DFT results

| crystal | symmetry | functional | remark | volume [Å³/atom] | measured |
|---|---|---|---|---|---|
| Zn6S5Se | C2 | Stillinger-Weber (force field) | - | 20.5 | - |
| CoNi | P-3m1 | EAM (force field) | - | 10.6 | - |
| NiFe2Se4 | C2/m | DFT-PBEsol | - | 15.5 | - |
| Al2Te5 | I4/m | DFT (r2SCAN) | - | 33.2 | - |
| TaNbP4 | P1 | PET-OMat-S (machine-learned potential) | - | 16.2 | - |
| LiLuNiGe | F-43m | DFT-PBEsol | - | 14.4 | - |
| Cs2PdI2Cl4 | I4/mmm | DFT-PBEsol | - | 31.5 | volume = 33.15 Å³/atom (diffraction) |
| Sr2AlGeAs | P21/m | DFT-PBEsol | - | 28.7 | - |
| Ca4MgTe4S | Immm | DFT (r2SCAN) | - | 29.6 | - |
| HfAgZn | I4mm | PET-OMAD-S (machine-learned potential) | - | 17.0 | - |
| Tl2SeI4 | I4/mmm | PET-MAD-S 1.6 (machine-learned potential) | - | 42.1 | - |
| Sr4Ni4Sn2Si5Ge | Cm | DFT-PBEsol | - | 19.4 | - |
| Pt2Pd2Sn | C2/m | DFT (r2SCAN) | - | 15.9 | - |
| Ba6PN2 | C2/m | DFT-PBEsol | doubtful: it relaxed to a cell whose proportions differ from the given one's by over 8% | 37.8 | - |
| Ba3P2O2Se6 | P-3m1 | MACE-MPA-0 (machine-learned potential) | - | 28.6 | - |
| Cu3Pd3Au6In4 | Fmmm | DFT-PBEsol | - | 16.3 | - |
| Sc2HfZr5N8 | I4/mmm | DFT-PBEsol | - | 11.6 | - |
| U2Ir2In | P4/mbm | DFT-PBEsol | - | 20.0 | - |
| CuCdAlS3 | Cm | hybrid DFT (HSE06) | - | 20.7 | - |
| HfAu5Zn4 | P4/mmm | MACE-MPA-0 (machine-learned potential) | - | 16.8 | - |
| YNi4ZnSn2 | R-3m | SevenNet-0 (machine-learned potential) | - | 16.0 | - |
| RbKGa2H2 | Cm | DFT-PBEsol | - | 22.4 | - |
| Y2Ni2O5 | P4_2/m | DFT-PBEsol | - | 11.2 | - |
| Rb2CdCl2Br2 | I4/mmm | PET-OMAD-S (machine-learned potential) | - | 32.6 | - |
| AgAlSeSO8 | Cm | DFT-PBEsol | - | 12.8 | - |
| Cd3HgBeSTe4 | Pm | DFT-PBEsol | - | 29.8 | - |
| Ca3GeN3 | R-3 | DFT (LDA) | - | 15.4 | - |
| K2NiF4-type Ca2GeO4 | I4/mmm | DFT-PBEsol | doubtful: it relaxed to a cell whose proportions differ from the given one's by over 8% | 11.6 | Ca2GeO4 (Pnma): volume = 14.46 Å³/atom (295 K, diffraction) |
| CsNa2Ag3P2 | C2/m | PET-OMat-S (machine-learned potential) | - | 25.6 | - |
| Y5Pd4In | P4/mmm | DFT-PBEsol | - | 21.7 | - |
| TiMoGe2Si2 | F222 | PET-OMAD-S (machine-learned potential) | - | 14.3 | - |
| Al3VO6 | Cm | DFT-PBEsol | - | 9.2 | - |